In the lab, K6NbAs3O (P213) shows a volume of 30.59 Å³/atom (293 K, diffraction). At the r²SCAN+rVV10 level, K6NbAs3O (space group P213) shows a volume of 30.0 Å³ per atom.

According to DFT (r2SCAN), Ge1 Si1 Ti4 (space group P4/mcc) has a volume of 15.8 Å³ per atom.

According to r²SCAN+rVV10, H8 N3 O2 P1 (space group P2₁/c) has a volume of 8.4 Å³ per atom.

According to DFT (r2SCAN), Ti4ZnBi (space group Cmmm) has a volume of 17.9 Å³ per atom.

At the DFT (r2SCAN) level, Ag5 Cu1 Y6 (space group Immm) shows a volume of 23.3 Å³ per atom.

According to DFT (r2SCAN), Ir1 Si2 Y1 (space group Immm) has a volume of 17.7 Å³ per atom.

According to DFT (r2SCAN), Ga6 Ni1 Ru5 (space group Immm) has a volume of 13.3 Å³ per atom.

At the DFT (r2SCAN) level, Ca1 Hf1 Ir2 Ta1 (space group I4̄m2) shows a volume of 21.2 Å³ per atom.

At the DFT (r2SCAN) level, Co1 In3 Sr2 (space group P6₃/mmc) shows a volume of 26.2 Å³ per atom.

According to r²SCAN+rVV10, KAgPuS3 (space group P21/m) has a volume of 25.3 Å³ per atom.

According to DFT (r2SCAN), As4 Ba1 Ni2 Sr1 (space group Amm2) has a volume of 20.8 Å³ per atom.

According to DFT (r2SCAN), Pt1 S4 Y6 (space group Cmcm) has a volume of 22.8 Å³ per atom.

At the DFT (r2SCAN) level, Mo1 Na2 O12 Te4 (space group C2/c) shows a volume of 14.5 Å³ per atom.

At the DFT (r2SCAN) level, LaCrSi2 (space group Cmcm) shows a volume of 19.8 Å³ per atom.

According to r²SCAN+U, NaLiMnO3 (space group C2/m) has a volume of 9.4 Å³ per atom.

According to r²SCAN+rVV10, lanthanum diantimonide (space group P2₁/c) has a volume of 30.8 Å³ per atom.